{"compound": "bixbyite In2O3", "space_group": "Ia-3", "system": "on the r2SCAN+rVV10 structure", "experiment": "refractive index 1.95 (at 1250 nm)", "method": "DFT (r2SCAN)", "remark": "of the electrons alone, at long wavelengths", "refraction index": 2.07, "refractive index anisotropy (Δn)": 0.000}
{"compound": "orthorhombic CsPbBr3", "space_group": "Pnma", "method": "B3LYP", "remark": "of the electrons alone, at long wavelengths", "refraction index": 1.92, "refractive index anisotropy (Δn)": 0.0154}
{"compound": "Gd2CuO4", "space_group": "I4/mmm", "system": "on the r2SCAN+D4 structure", "method": "PBEsol+U", "remark": "on the structure from r²SCAN+D4, of the electrons alone, at long wavelengths", "refraction index": 2.63, "refractive index anisotropy (Δn)": 0.645}
{"compound": "Na3AlF6", "space_group": "P21/c", "experiment": "refractive index 1.35 (at 5000 nm), size of the birefringence 0.001 (cryolite, single crystal, at 589 nm)", "method": "DFT (LDA)", "remark": "of the electrons alone, at long wavelengths", "refraction index": 1.40, "refractive index anisotropy (Δn)": 0.00171}
{"compound": "BaFeF4", "space_group": "Cmc2_1", "system": "r2SCAN-D4 optimized structure", "method": "hybrid DFT (HSE06)", "remark": "on the structure from r²SCAN+D4, of the electrons alone, at long wavelengths", "refraction index": 1.54, "refractive index anisotropy (Δn)": 0.0368}
{"compound": "monoclinic Bi3FeMo2O12", "method": "PBE+U", "remark": "of the electrons alone, at long wavelengths", "refraction index": 2.41, "refractive index anisotropy (Δn)": 0.140}
{"compound": "T′-Nd2CuO4", "space_group": "I4/mmm", "method": "HSE06+D3", "remark": "of the electrons alone, at long wavelengths", "refraction index": 2.18, "refractive index anisotropy (Δn)": 0.266}
{"compound": "rock-salt SrSe", "system": "structure from r2SCAN with the rVV10 vdW correction", "experiment": "refractive index 2.22 (at 589 nm)", "method": "r²SCAN+rVV10 with independent particles and HSE06's gap, at long wavelengths", "refraction index": 2.17, "refractive index anisotropy (Δn)": 0.000}
{"compound": "Ni3(BO3)2", "space_group": "Pnnm", "system": "on the r2SCAN+U structure", "method": "r²SCAN+U with independent particles and HSE06's gap, at 589 nm", "refraction index": 1.89, "refractive index anisotropy (Δn)": 0.0366}
{"compound": "wurtzite CdS", "experiment": "refractive index 2.32, size of the birefringence 0.017 (single crystal, at 1400 nm)", "method": "B3LYP", "remark": "of the electrons alone, at long wavelengths", "refraction index": 2.29, "refractive index anisotropy (Δn)": 0.0155}
{"compound": "rock-salt NaBr", "space_group": "Fm-3m", "system": "on the r2SCAN+rVV10 structure", "experiment": "refractive index 1.641 (at 589 nm, 298 K)", "method": "r²SCAN+rVV10 with independent particles and r²SCAN+rVV10's gap, at long wavelengths", "refraction index": 1.72, "refractive index anisotropy (Δn)": 0.000}
{"compound": "zinc-blende BeTe", "experiment": "refractive index 2.65 (at 589 nm)", "method": "RPBE", "remark": "of the electrons alone, at long wavelengths", "refraction index": 2.70, "refractive index anisotropy (Δn)": 0.000}
{"compound": "BaHo2CuO5", "space_group": "Pnma", "method": "revPBE", "remark": "of the electrons alone, at long wavelengths", "refraction index": 2.50, "refractive index anisotropy (Δn)": 0.493}
{"compound": "CaO", "experiment": "refractive index 1.838 (free lime in clinker)", "method": "DFT-PBEsol", "remark": "of the electrons alone, at long wavelengths", "refraction index": 1.96, "refractive index anisotropy (Δn)": 0.000}
{"compound": "BiCu3O2(SeO3)2Cl francisite", "system": "structure relaxed at the r²SCAN level", "method": "hybrid DFT (HSE06)", "remark": "on the structure from r²SCAN, of the electrons alone, at long wavelengths", "refraction index": 1.98, "refractive index anisotropy (Δn)": 0.0989}
{"compound": "fergusonite SmNbO4", "method": "r²SCANh", "remark": "of the electrons alone, at long wavelengths", "refraction index": 2.07, "refractive index anisotropy (Δn)": 0.101}
{"compound": "thenardite (Na2SO4)", "space_group": "Fddd", "experiment": "refractive index 1.477 (thenardite, at 589 nm), size of the birefringence 0.013 (thenardite)", "method": "DFT-PBEsol", "remark": "of the electrons alone, at long wavelengths", "refraction index": 1.51, "refractive index anisotropy (Δn)": 0.0160}
{"compound": "Be3Al2Si6O18", "space_group": "P6/mcc", "experiment": "refractive index 1.57 (beryl, at 589 nm, mean index), size of the birefringence 0.006 (beryl, aquamarine and emerald)", "method": "HSEsol", "remark": "of the electrons alone, at long wavelengths", "refraction index": 1.55, "refractive index anisotropy (Δn)": 0.00202}
{"compound": "jamesonite (Pb4FeSb6S14)", "system": "structure relaxed with r2SCAN+D3", "method": "PBEsol+U", "remark": "D3 may have made this false; on the structure from r²SCAN+D3, of the electrons alone, at long wavelengths", "refraction index": 3.57, "refractive index anisotropy (Δn)": 0.443}
{"compound": "α-Li3BO3", "method": "DFT (r2SCAN)", "remark": "of the electrons alone, at long wavelengths", "refraction index": 1.59, "refractive index anisotropy (Δn)": 0.0679}
{"compound": "β-CdP2", "experiment": "refractive index 3.281 (single crystal, at 632.8 nm, along c, 293 K)", "method": "DFT (LDA)", "remark": "of the electrons alone, at long wavelengths", "refraction index": 3.23, "refractive index anisotropy (Δn)": 0.0995}
{"compound": "BiSbTeSe2", "space_group": "R3m", "method": "PBE+D3", "remark": "of the electrons alone, at long wavelengths", "refraction index": 5.59, "refractive index anisotropy (Δn)": 0.889}
{"compound": "pyrite FeS2", "experiment": "refractive index 3.07", "method": "PBE+U", "remark": "of the electrons alone, at long wavelengths", "refraction index": 3.02, "refractive index anisotropy (Δn)": 0.122}
{"compound": "wolframite-type MnMoO4", "space_group": "P2/c", "experiment": "MnMoO4 (C2/m): refractive index 2.11 (mean index, strongly birefringent)", "method": "DFT-PBE", "remark": "of the electrons alone, at long wavelengths", "refraction index": 3.56, "refractive index anisotropy (Δn)": 0.845}